r²SCAN predicts that InGaPAs (R3m, #160) has a computed band gap Eg of 0.3 eV.
PBEsol gives CsRb3H4 (Pm-3m) (-0.75% uniaxial strain along [110]) a computed band gap Eg of 2.2 eV.
PBEsol gives ScNbH2 (Pmmm, #47) (+3.6% biaxial strain in the (100) plane, other dimensions held) a computed band gap Eg of 0.0 eV.
PBE0@PBE gives ordered Cd0.5Zn0.5Te (Cm, #8) a computed band gap Eg of 2.3 eV.
PW91 predicts that Mn3Ir (P63/mmc) (+2.4% biaxial strain in the (10-10) plane) has a computed band gap Eg of 0.0 eV. When unstrained Mn3Ir (L12 (AuCu3 type), Pm-3m) is measured, the band gap is 0 eV (metallic, no gap).
WC predicts that sphalerite (ZnS) (-1% uniaxial strain along [110]) has a computed band gap Eg of 2.2 eV. In experiments on unstrained ZnS (β, F-43m), the band gap is 3.54 eV (300 K).
PBE0 gives rock-salt LiI a computed band gap Eg of 6.0 eV. In the lab, LiI (Fm-3m) shows a band gap of 6.1 eV (rock salt, mostly low-temperature values).
r²SCAN predicts that ordered Ga0.5Al0.5Sb (Cm, #8) (+2.25% shear strain between [100] and [010]) has a computed band gap Eg of 0.0 eV.
LDA gives a nanosheet of ordered W0.5Mo0.5O3 (-1.5% biaxial strain in its plane) a computed band gap Eg of 0.6 eV.
PBE0 gives InAl2As3 (P3m1, #156) (+2.4% uniaxial strain along [0001]) a computed band gap Eg of 2.1 eV.
HSE06@PBE gives In4ClI3 (P3m1) a computed band gap Eg of 0.5 eV.
PBEsol gives CsKPtF6 (F-43m, #216) (+3% uniaxial strain along [111]) a computed band gap Eg of 2.7 eV.
GW (G0W0@PBE) gives MoSSe (P-6m2) (+1% uniaxial strain along [0001], other dimensions held) a computed band gap Eg of 1.1 eV. In the lab, MoSSe (Janus 1H monolayer, P3m1) shows an optical gap of 1.75 eV (monolayer, 77 K, photoluminescence).
HSE06 gives CdZn3S2Se2 (R3m, #160) (-1.2% biaxial strain in the (11-20) plane) a computed band gap Eg of 2.4 eV.
PBE gives HfZrGeSiO8 (I-4, #82) (-0.8% uniaxial strain along [001]) (remark: doubtful: the k-points may have missed a band edge, or a crossing of bands) a computed band gap Eg of 4.1 eV.
r²SCAN predicts that Sc4AlN5 (Immm) (+4.5% biaxial strain in the (001) plane) has a computed band gap Eg of 0.5 eV.
optB88-vdW gives 4H-Ge (+2.25% biaxial strain in the (10-10) plane) a computed band gap Eg of 0.0 eV.
HSE06@PBE predicts that ordered AgCl0.6I0.4 (Immm, #71) (+1% biaxial strain in the (001) plane) has a computed band gap Eg of 1.9 eV.
PBE predicts that Al3P2As (Cc, #9) has a computed band gap Eg of 1.6 eV.
PBEsol+D3(BJ) gives CsPbCl2Br perovskite (P4/mmm, #123) (+1.2% biaxial strain in the (100) plane) a computed band gap Eg of 1.4 eV. Experimentally, unstrained CsPbCl2Br (alloy, Pnma) has a band gap of 2.88 eV.
r2SCAN+rVV10 gives a nanosheet of MoW3S2Se6 a computed band gap Eg of 1.7 eV.
HSEsol gives a sheet of Sc2Se2Te (+3.6% biaxial strain in its plane) a computed band gap Eg of 2.1 eV.
LDA (VWN) gives CuCdS2 (C2/m) a computed band gap Eg of 0.0 eV.
rVV10 gives LaCuS2 (P21/c) (at 16 GPa) a computed band gap Eg of 1.0 eV.
LDA gives Li2TaNbO6 (R3, #146) (+0.8% biaxial strain in the (0001) plane) a computed band gap Eg of 3.5 eV.
HSE06@PBE predicts that ordered Mg0.5Zn0.5O (P3m1, #156) (+2.4% biaxial strain in the (0001) plane) has a computed band gap Eg of 3.4 eV. In the lab, Mg0.5Zn0.5O (alloy) shows a band gap of 4.5 eV (film).
HSEsol gives Ru4GeSi3 (R3) (+4.5% biaxial strain in the (11-20) plane) (remark: doubtful: the k-points may have missed a band edge, or a crossing of bands) a computed band gap Eg of 0.3 eV.
RPBE gives NaSbF6 (Fm-3m, #225) a computed band gap Eg of 4.9 eV.
PBE0@PBE gives SrLaGaO4 (I4mm, #107) (+1% uniaxial strain along [110]) a computed band gap Eg of 6.0 eV.
PBE+D3(BJ) predicts that Mg4SnSiO8 (F-43m, #216) (+3% biaxial strain in the (001) plane) has a computed band gap Eg of 2.8 eV.
LDA gives In5Ga2N7 (R3m, #160) a computed band gap Eg of 0.0 eV.
revTPSS gives NbP (I4_1md, #109) (+1.6% uniaxial strain along [110], other dimensions held) a computed band gap Eg of 0.0 eV. Experiment gives unstrained NbP (I41md) a band gap of 0 eV (a metal, no gap).